{"compound": "Janus SSeSn", "space_group": "P3m1", "method": "PET-MAD-S 1.6+D3(BJ) (machine-learned potential)", "ΔH_f [eV/atom]": -0.5}
{"compound": "B2CLuNi2 (100) surface", "space_group": "I4/mmm", "system": "5.2 Å film", "method": "PBE", "mean NN distance [angstrom]": 1.829, "slab thickness between the outermost nuclei [angstrom]": 3.648, "minimum atomic pair distance r_min [angstrom]": 1.449}
{"compound": "In2NAs", "space_group": "R3m", "system": "neutral As vacancy, 52-atom cell, from the pure elements", "method": "PBE", "remark": "doubtful: it includes the strain energy of another functional's geometry", "E_form [eV]": -0.8}
{"compound": "scotlandite (O3PbS)", "method": "r²SCAN", "a [angstrom]": 4.514, "length of lattice vector b [angstrom]": 5.345, "lattice constant c [angstrom]": 6.350, "density ρ [g/cm³]": 6.474, "mean NN distance [angstrom]": 1.743, "angle β between the conventional lattice vectors a and c [°]": 105.9, "measured": "a = 4.505, b = 5.333, c = 6.405 Å (X-ray diffraction, on the paper's own axes), density = 6.37 g/cm³ (scotlandite, measured specific gravity)"}
{"compound": "Pd2Si2Th", "space_group": "I4/mmm", "method": "LDA", "average DOS within approximately ±0.2 eV of the Fermi level [states/eV per atom]": 0.450}
{"compound": "alpha-quartz O2Si (0001) surface", "space_group": "P3121", "system": "9.1 Å film", "method": "LDA", "electron affinity χ [eV]": 5.0, "measured": "O2Si (amorphous): electron affinity = 0.9 eV (298 K)"}
{"compound": "CuZn (10-10) surface", "space_group": "R-3m", "system": "6.0 Å film", "method": "PBE", "remark": "doubtful", "average DOS within approximately ±0.2 eV of the Fermi level [states/eV per atom]": 0.350}
{"compound": "SSeTe2Zn4 (010) surface", "space_group": "Cm", "system": "4.2 Å film", "method": "SevenNet-l3i5 (machine-learned potential)", "surface energy per unit area [J/m^2]": 0.2}